{"formula": "CoSc₂Zn", "sg": "P4/mmm, No. 123", "xc": "r2SCAN", "volumetric mass density [g/cc]": 5.19, "E_hull (compound itself excluded from the hull) [meV per atom]": -7, "atomisation energy per atom [eV per atom]": 3.94, "Fermi-level density of states [per eV per atom]": 0.51}
{"formula": "AlTiZn₂", "sg": "P4/mmm, No. 123", "xc": "r2SCAN, intrinsic part, bands filled at 300 K", "remark": "two meshes differ by 28", "r²SCAN intrinsic SHC for a spin current polarized along its flow direction [ħ/e S/cm]": 8}
{"formula": "Ni₂O₉V₄", "sg": "Cc, No. 9", "case": "gap: HSE06, wavelength: 589, thickness: 50", "xc": "r2SCAN+U with independent particles and HSE06's gap, at long wavelengths", "zero-frequency IPA refractive index n(0)": 2.81, "long-wavelength birefringence in the independent-particle approximation": 0.054}
{"formula": "Mn₃S₄Se₂", "sg": "Pbca, No. 61", "xc": "r2SCAN", "enthalpy of formation [eV per atom]": -0.67}
{"formula": "SrGeTeO6", "sg": "P312", "case": "(0001) surface", "xc": "PBEsol", "surface energy γ [J/m^2]": 0.95}
{"formula": "BiSiTe₃", "sg": "P3̄1m, No. 162", "xc": "r2SCAN+rVV10", "computed electronic band gap [eV]": 0.95, "lab value": "BiSiTe3 (R-3): band gap = 0.25 eV (infrared absorption edge)"}
{"formula": "B₄CY₂", "sg": "Pbam, No. 55", "xc": "r2SCAN", "enthalpy of formation [eV per atom]": -0.55}
{"formula": "CrNbO₄", "sg": "I4₁md, No. 109", "xc": "r2SCAN+U", "enthalpy of formation [eV per atom]": -2.75}